DFT results

Cd2 K2 S4 Sr1 in C2/m; MACE-MPA-0 (machine-learned potential); min. optical phonon freq. at Γ (imag. as negative): 43.33 cm^-1
Ge2 S1 Te1 in R3m, at 2 GPa; rVV10 (remark: without LO-TO splitting); highest Γ-point phonon frequency: 214 cm^-1
C1 Ge1 Zr2 in R3m; DFT (LDA); density of states within about 0.2 eV of the Fermi energy: 0.440 states/eV per atom; average band velocity magnitude at EF: 5.014 10⁵ m/s
Sc1 Sn1 Zn2 in P4/mmm; hybrid DFT (HSE06); density of states within about 0.2 eV of the Fermi energy: 0.228 states/eV per atom; average band velocity magnitude at EF: 9.971 10⁵ m/s
Ga1 Ru1 Sr2 in R3m, +1.5% biaxial strain in the (0001) plane; DFT (PBEsol) (remark: without LO-TO splitting); highest Γ-point phonon frequency: 229 cm^-1
Cu4 Nb1 in I4/m; DFT (PBEsol); E_form: 0.1 eV atom⁻¹
C1 O1 Zr2 in R-3m, at 4 GPa; r²SCAN+rVV10; density of states within about 0.2 eV of the Fermi energy: 0.277 states/eV per atom; average band velocity magnitude at EF: 6.864 10⁵ m/s; polarization-averaged intraband plasma energy: 6.067 eV; Drude ħω_p (ab-plane component): 6.930 eV; intraband plasma energy for polarisation parallel to the c axis: 3.793 eV; direction-averaged ρλ: 11.68 10⁻¹⁶ Ω m²
S1 Sc2 Se3 Y2 in Pm; MACE-MPA-0 (machine-learned potential); shear sound speed (polycrystalline): 3.114 km s⁻¹; θD from elastic constants: 367.9 K
Cd1 Mn4 Se4 Te1 in Cm, on the lattice of CdZn4Se4Te; DFT (r2SCAN); net magnetic moment μ: 2.0 μ_B/atom
L12 NbIr3, +2% uniaxial strain along [111]; hybrid DFT (HSE06); volume per atom: 15 Å³ per atom [measured: unstrained NbIr3 (Pm-3m): volume = 14.72 Å³/atom (diffraction)]
Hg3 S4 Zn1 in Amm2; DFT (r2SCAN); ρ_calc: 6.484 g/cm3; average nearest-neighbor distance ⟨dNN⟩: 2.440 angstrom; a-axis lattice constant: 4.101 angstrom; length of lattice vector b: 10.19 angstrom; c: 9.748 angstrom; S-site bond length averaged over the 4 nearest neighbours: 2.516 angstrom
Pb2 S3 Te1 Zn2 in R3m; SevenNet-l3i5 (machine-learned potential); E_form: -0.5 eV atom⁻¹
In1 Mn1 P1 in P4/nmm; DFT (r2SCAN); density of states within about 0.2 eV of the Fermi energy: 0.885 states/eV per atom
Ga1 Ge1 Pt1 in F-43m; PET-OMat-S (machine-learned potential); incompressibility: 110 GPa
Al1 Nb1 Rh1 W1 in P4mm; LAK (remark: doubtful: it includes the strain energy of another functional's geometry); E_form: -0.3 eV atom⁻¹
Pt1 Ru1 in Pmmn; r²SCAN+SOC; volume per atom: 14 Å³ per atom
Bi2 Cd1 Hf1 O6 in R3; TPSSh; volume per atom: 15 Å³ per atom
Sc2S3 in C2/m; r²SCAN+D3(BJ)-ATM+SOC; volume per atom: 21 Å³ per atom
Y3RuZn2 in P4/mmm; PET-OMat-S (machine-learned potential); min. optical phonon freq. at Γ (imag. as negative): 67.27 cm^-1
CaSnAs2 in I-42d; DFT (LDA) (remark: without LO-TO splitting); highest Γ-point phonon frequency: 244 cm^-1
O2 Rb1 Sb1 in C2/c; DFT (r2SCAN); volume per atom: 21 Å³ per atom
C3 Ca2 Sc1 in Immm; rSCAN; density of states within about 0.2 eV of the Fermi energy: 0.317 states/eV per atom
Na2 S2 Se2 Si1 Zn1 in Fmm2; DFT (PBEsol) (remark: without LO-TO splitting); highest Γ-point phonon frequency: 483 cm^-1
Cu1 Ga1 Ir1 Pd1 in F-43m; hybrid DFT (HSE06); density of states within about 0.2 eV of the Fermi energy: 0.257 states/eV per atom; average band velocity magnitude at EF: 7.514 10⁵ m/s
Bi1 In1 O4 in Cmmm, -1.5% biaxial strain in the (001) plane; SevenNet-l3i5 (machine-learned potential); energy difference ΔE with respect to the unstrained lattice: 3.875 meV/atom; mean in-plane stress (negative in compression): -3.002 GPa
Al3 Co1 Fe5 Si3 in Imm2; DFT (PBEsol); E_form: -0.6 eV atom⁻¹
S1 Se1 Sn2 Te2 in C2; B1WC; computed lowest direct bandgap: 1.203 eV
Mg3 Mo1 N4 in Pmn2_1; hybrid DFT (HSE06); E_form: -0.8 eV atom⁻¹
Ba2 O9 V3 in P2_1; PBEsol+DMFT; largest long-lived d-shell local moment in the paramagnetic state: 0.992 μB; max. instantaneous d moment: 1.577 μB
Be1 Cd3 Se1 Te3 in Pmm2; DFT (PBEsol) (remark: doubtful); ε(0): 11
Co3 Ir5 Nb4 in P2/m; DFT (PBEsol) (remark: doubtful); net magnetic moment μ: 0.2 μ_B/atom
Gd3ZrO in P-4m2, -1.5% uniaxial strain along [001]; DFT (r2SCAN) (remark: doubtful: the cells may be in different spin or electronic states, so their differences needn't come from the stated change); volume per atom: 23 Å³ per atom